With PBE+D3(BJ), we obtain for PbSiSb2 (space group R3m, No. 160) a calculated bandgap energy of 0.00 eV. Calculations on ordered W0.25Mo0.75Se0.5Te1.5 (space group Imm2, No. 44) with r2SCAN+rVV10 yield a calculated bandgap energy of 0.76 eV. With HSEsol, we obtain for Mn2AlO4 (space group Imma) a calculated bandgap energy of 0.00 eV. With PBEsol, we obtain for Pb3HfTi2O9 (space group Cmmm) a calculated bandgap energy of 2.04 eV. With PBE, we obtain for zinc-blende BeS (space group F-43m) (-3% uniaxial strain along [001]) a calculated bandgap energy of 2.80 eV. Experimentally, unstrained BeS (F-43m) has a band gap of 5.5 eV. With PBE, we obtain for Y2Ta2O9 (yttrium tantalum oxide) (space group C2/m, No. 12) a calculated bandgap energy of 0.00 eV. Calculations on CuAu3 (space group Pm-3m) with r2SCAN yield a calculated bandgap energy of 0.00 eV. In the lab, it shows a band gap of 0 eV (ordered L1_2, metallic, no gap). With HSE06, we obtain for SnSb2O6 (space group R3, No. 146) a calculated bandgap energy of 2.35 eV. Calculations on intermetallic MnFePt (space group P3m1, No. 156) with PW91 (remark: not the ground state) yield a calculated bandgap energy of 0.00 eV. With PBE, we obtain for PbGe7 (lead germanide) (space group P3m1, No. 156) (ε = +2% along [0001], all other strain components zero) a calculated bandgap energy of 0.00 eV. Calculations on ordered CdS0.6Se0.2Te0.2 (space group Imm2, No. 44) (pressure: 6 GPa) with mBJ yield a calculated bandgap energy of 1.83 eV. With revPBE, we obtain for Chevrel phase CaMo6S8 (ε_[0001] = -0.8%, uniaxial) a calculated bandgap energy of 0.00 eV. Experiment gives unstrained CaMo6S8 (Chevrel phase, R-3) a band gap of 0 eV (a metal, no gap). Calculations on InS (indium sulfide) (space group P63/mmc, No. 194) (P63/mmc symmetry prior to optimization) with LDA yield a calculated bandgap energy of 0.57 eV. Experiment gives InS (β, orthorhombic, Pnnm) a band gap of 2.07 eV (indirect). Calculations on WSSe (space group P-6m2, No. 187) with PBE+D3(BJ) yield a calculated bandgap energy of 0.83 eV. When WSSe (P3m1) is measured, the optical gap is 1.84 eV (film, 1 layer, photoluminescence band centre). Calculations on intermetallic AlTa3Co8 (space group P3m1, No. 156) with PBE yield a calculated bandgap energy of 0.00 eV. Calculations on Ag3PS3 (space group R3c) with PBEsol yield a calculated bandgap energy of 0.94 eV. With PBE, we obtain for RuBC (space group P-6m2, No. 187) (with the lattice vectors of FeBC) a calculated bandgap energy of 0.00 eV. With PBE0, we obtain for BiAlS3 (space group R3c) (at 0.5 GPa) a calculated bandgap energy of 2.65 eV. With LDA, we obtain for TiCrCN (space group Cm, No. 8) ((001)-plane biaxial strain: +1.5%, cell clamped out of plane) a calculated bandgap energy of 0.00 eV. With PBE+U, we obtain for ordered Ba0.5Sr0.5Hf0.5Ti0.5O3 (space group Pmmm, No. 47) (ε_[001] = -1%, uniaxial) a calculated bandgap energy of 2.58 eV. Calculations on Zr3MoN4 (zirconium molybdenum nitride) (space group Cmmm, No. 65) (pressure: 12 GPa) with r2SCAN yield a calculated bandgap energy of 0.00 eV. With revTPSS, we obtain for LaYN2 (lanthanum yttrium nitride) (space group P-6m2, No. 187) (pressure: 5 GPa) a calculated bandgap energy of 0.00 eV. With r2SCAN, we obtain for Pt7PdGeSi7 (space group Pm) (+3% biaxial strain in the (001) plane) a calculated bandgap energy of 0.00 eV. With PW91, we obtain for a sheet of SnPbSSe (+1.5% biaxial strain in its plane) a calculated bandgap energy of 1.38 eV.